Calculated properties

Crystal	Space group	experiment	Method	Volume [Å³ per atom]
LiScTiO4	C2, monoclinic	-	r²SCAN	10.9
Cs3VO4	I-42m, tetragonal	-	GGA-PBE	25.1
Y2Fe8Co9	R-3m, rhombohedral	-	r²SCAN	13.2
C40 CrSi2	P6222	volume = 12.02 Å³/atom (diffraction)	r²SCAN	11.6
Li2CoH4	I4/mmm, tetragonal	-	r²SCAN	7.1
VMnP2	Pmc21, orthorhombic	-	r²SCAN	13.5
CoMnS2	P-3m1	-	r2SCAN+rVV10	14.7
AuInO2	R-3m, rhombohedral	-	r2SCAN+rVV10	14.6
Rb2WI2Br4	I4/mmm, tetragonal	-	r2SCAN+U+rVV10	35.1
Hf4Ta5C5N4	I4/mmm	-	r²SCAN	11.4
BaCaBe4P4	Cmmm, orthorhombic	-	r²SCAN	17.0
NbMnNi2Sb2	P-4m2	-	r²SCAN	17.7
LiV2F6	P42nm	-	PBE+U	11.9
Sn2Sb2Te5	P-3m1, trigonal	-	r2SCAN+rVV10	32.3
Cs2LiNbS4	P-1	volume = 30.37 Å³/atom (diffraction)	HSEsol	30.2
K2Li4Te3	P4/nmm, tetragonal	-	r²SCAN	27.7
Fe3Ga2Ge	P6/mmm, hexagonal	-	r²SCAN	14.7
MgFe2As2	Pmma, orthorhombic	-	r²SCAN	18.9
Sr2Fe3O6Cl	Fmm2	-	r²SCAN	18.4
Cs2FeCl4	Pnma	-	r2SCAN+rVV10	32.2
ZnWO4	P6422, hexagonal	ZnWO4 (P2/c): volume = 11.07 Å³/atom (293 K, diffraction)	GGA-PBE	21.6
RbMn2ScTe4	Cmme, orthorhombic	-	r2SCAN+rVV10	37.4
Hf2SnO6	Cmmm, orthorhombic	-	r²SCAN	12.4
CoIBr	I212121, orthorhombic	-	r2SCAN+U+rVV10	32.7
Nb5Pt3B	P63/mcm, hexagonal	-	GGA-PBE	16.0
NaBe2AlTe4	Pc, monoclinic	-	r2SCAN+rVV10	27.5
LiBaLaTe3	Cmcm, orthorhombic	-	GGA-PBE	35.2
KBa2MnTe4Br	I4/mcm	-	GGA-PBE	37.7
Bi2O3	Pnma, orthorhombic	Bi2O3 (P-421c): volume = 16.91 Å³/atom (diffraction)	GGA-PBE	15.8
C3PN3	R3m, rhombohedral	-	r2SCAN+D4	23.2
Sr2ZnUO6	P21/c, monoclinic	-	r²SCAN	13.8
TiVS2	P63/mmc	-	r²SCAN	15.1